Simulation summary

[DFT-LDA] rhombohedral NaNbO3 (R3c): calculated minimum vertical band gap = 2.557 eV [experiment: NaNbO3 (Pbcm): smallest direct gap = 4.45 eV (295 K, spectroscopic ellipsometry)]
[RPBE] Cs3Rb2Ca2As3 (Imm2) (remark: doubtful: it includes the strain energy of another functional's geometry): enthalpy of mixing ΔH_mix from the I4/mmm end members Rb5Ca2As3 and Cs5Ca2As3 = 3.278 meV/atom
[DFT (PBEsol)] AgIn (C2/m), (100) slab, d_slab = 7.2 Å: DOS near EF (about ±0.2 eV) = 0.350 states/eV per atom
[DFT-LDA] ZnSiTe3 (R3m): DOS near EF (about ±0.2 eV) = 0.502 states/eV per atom